DFT results

When Li<sub>5</sub>In<sub>2</sub>SbTe<sub>2</sub>S<sub>6</sub> in P2, no. 3 is calculated with r²SCAN+rVV10, the formation energy from the elements is -0.93 eV atom⁻¹.

When Ca3TeSe2 in Pmmn is calculated with r²SCAN+rVV10, the formation energy from the elements is -2.18 eV atom⁻¹.

When Li<sub>3</sub>Mg<sub>2</sub>Zn<sub>2</sub>NbS<sub>8</sub> in P-4, no. 81 is calculated with SCAN, the formation energy from the elements is -1.26 eV atom⁻¹.

When KCu7S4 in P1 is calculated with r²SCAN, the formation energy from the elements is -0.38 eV atom⁻¹.

We ran r²SCAN on Er<sub>4</sub>Mg<sub>7</sub>Ge<sub>6</sub> in C2/m, no. 12 and found that its formation energy from the elements is -0.59 eV atom⁻¹.

When CsZr2As3 in P-3m1 is calculated with r²SCAN, the formation energy from the elements is -1.06 eV atom⁻¹.

We ran r²SCAN on Mg5Tl2In12Si5Sb4P20 in I-42m and found that its formation energy from the elements is -0.37 eV atom⁻¹.

When CsSc<sub>3</sub>Te<sub>5</sub> in P2<sub>1</sub>/m, no. 11 is calculated with r²SCAN+rVV10, the formation energy from the elements is -1.49 eV atom⁻¹.

We ran r²SCAN on Sr<sub>2</sub>Ru<sub>3</sub>O<sub>10</sub> in P1, no. 1 and found that its formation energy from the elements is -1.68 eV atom⁻¹.

We ran SCAN on BaAcSiO<sub>3</sub>N in Pnma, no. 62 and found that its formation energy from the elements is -2.90 eV atom⁻¹.

When Na<sub>3</sub>AlTe<sub>3</sub> in P2<sub>1</sub>/c, no. 14 is calculated with r²SCAN+rVV10, the formation energy from the elements is -0.96 eV atom⁻¹.

When CrMn<sub>5</sub>N<sub>2</sub> in Cmmm, no. 65 is calculated with r²SCAN, the formation energy from the elements is -0.35 eV atom⁻¹.

We ran rev-vdW-DF2 on BS in C2/m, no. 12 and found that its formation energy from the elements is -0.46 eV atom⁻¹.

We ran r²SCAN on AuB<sub>6</sub>N<sub>4</sub> in P-3, no. 147 and found that its formation energy from the elements is -0.88 eV atom⁻¹.

We ran r²SCAN on BaLaZr<sub>3</sub>Os<sub>2</sub>SnS in P4/nmm, no. 129 and found that its formation energy from the elements is -1.03 eV atom⁻¹.

We ran r²SCAN on Cu<sub>7</sub>O<sub>4</sub> in R-3m, no. 166 and found that its formation energy from the elements is -0.47 eV atom⁻¹.

We ran HSE on ordered Ge<sub>0.75</sub>Si<sub>0.25</sub>O<sub>2</sub> in P3<sub>2</sub>21, no. 154 and found that its formation energy from the elements is -1.99 eV atom⁻¹.

We ran r²SCAN on TaPt in Pmma and found that its formation energy from the elements is -0.67 eV atom⁻¹.

We ran vdW-DF-cx on Pb<sub>2</sub>ThO<sub>4</sub> in I4/mmm, no. 139 and found that its formation energy from the elements is -2.33 eV atom⁻¹.

We ran r²SCAN on KPbBiTeO<sub>6</sub> in P2, no. 3 and found that its formation energy from the elements is -1.36 eV atom⁻¹.

When Fe<sub>2</sub>Co<sub>6</sub>Al<sub>17</sub>Ge<sub>3</sub> in Amm2, no. 38 is calculated with r²SCAN, the formation energy from the elements is -0.30 eV atom⁻¹.

We ran r²SCAN+rVV10 on HgMo<sub>2</sub>Te<sub>4</sub> in P-3m1, no. 164 and found that its formation energy from the elements is -0.25 eV atom⁻¹.

We ran r²SCAN+rVV10 on Cu4In3AlSe8 in P1 and found that its formation energy from the elements is -0.58 eV atom⁻¹.

When BiSbSiO<sub>5</sub> in P2<sub>1</sub>, no. 4 is calculated with r²SCAN, the formation energy from the elements is -1.94 eV atom⁻¹.

When beta-FeB is calculated with r²SCAN, the formation energy from the elements is -0.25 eV atom⁻¹. As measured, FeB (Pnma) has a formation enthalpy of -71.2 kJ/mol (powder, 298 K).

When La<sub>8</sub>Ni<sub>26</sub>Br<sub>3</sub> in P2/m, no. 10 is calculated with r²SCAN, the formation energy from the elements is -0.42 eV atom⁻¹.

When CsCa<sub>23</sub>Zr<sub>3</sub>TaO<sub>32</sub> in Fmm2, no. 42 is calculated with r²SCAN0, the formation energy from the elements is -3.24 eV atom⁻¹.

We ran r²SCAN+rVV10 on Pt<sub>4</sub>Br<sub>7</sub>F<sub>9</sub> in P1, no. 1 and found that its formation energy from the elements is -0.98 eV atom⁻¹.

We ran r²SCAN on YThO<sub>3</sub>I in P4/nmm, no. 129 and found that its formation energy from the elements is -3.59 eV atom⁻¹.

We ran HSE on ordered Ge<sub>0.5</sub>Si<sub>0.5</sub>O<sub>2</sub> in P3<sub>1</sub>21, no. 152 and found that its formation energy from the elements is -2.29 eV atom⁻¹.

We ran r²SCAN+rVV10 on GaAsO4 in P2/c and found that its formation energy from the elements is -1.69 eV atom⁻¹. Measurements on GaAsO4 (P3121) find a formation enthalpy of -240.6 kcal/mol, or -1.739 eV/atom (298 K).

We ran r²SCAN+rVV10 on ordered CsGe<sub>0.5</sub>Si<sub>0.5</sub> in C2/c, no. 15 and found that its formation energy from the elements is -0.25 eV atom⁻¹.